Simulation summary

According to PBEsol, rhombohedral Zr2V3Ir (R-3m) has a Hill shear modulus of 69.97 GPa, a VRH Young's modulus of 187.1 GPa, a second-order elastic constant C11 of 268.1 GPa, a second-order elastic constant C12 of 133.8 GPa, a second-order elastic constant C13 of 156.4 GPa and a second-order elastic constant C33 of 303.4 GPa.
At the OFR2 level, BaCa2RuFe2O9 (P3m1) (remark: doubtful: it includes the strain energy of another functional's geometry) shows an alloy formation enthalpy from the P-3m1 parent compounds Ba3RuFe2O9 and Ca3RuFe2O9 of 9.853 meV atom⁻¹.
According to r2SCAN, orthorhombic Pb2CdSe2Te (Immm) (remark: doubtful: the gap is so narrow that the bands may be crossed or inverted) has a theoretical direct gap E_g,dir of 1.264 eV.
At the HSE06 level, a free-standing 2D crystal of MoReS4 shows an E_vac − E_CBM of 4.24 eV.
According to HSE06, a Li substitutional on Cu in delafossite ScCuO2 (R-3m) (1 out of 7) has a theoretical largest energy gap near the Fermi level of 3.780 eV and a theoretical E_LUMO − E_HOMO of 3.780 eV. In experiments on undoped ScCuO2 (3-layer polytype, R-3m), the optical gap is 3.88 eV (powder, UV-vis absorption spectra).
According to r2SCAN, tetragonal Sr4Ca4SiGe3 (I4mm) (remark: doubtful: the differences between the cells may be largely numerical noise or rounding) has a Hill shear modulus of 20.12 GPa and a VRH Young's modulus of 50.36 GPa.
According to PBEsol, triclinic Rb6Zr3S2F16 (P1) (pair in the close arrangement) has a binding energy E_b of the defect pair (negative for attraction) of -3.297 eV.
According to r2SCAN, a Cr substitutional on Ag in delafossite AgInO2 (R-3m) (x_Cr = 14.3%) has an a-axis lattice constant of 3.285 Å, a unit cell dimension c of 18.90 Å, an average distance from the dopant site to its 2 nearest neighbors of 1.989 Å and a volumetric strain based on volume per atom of -0.241 %.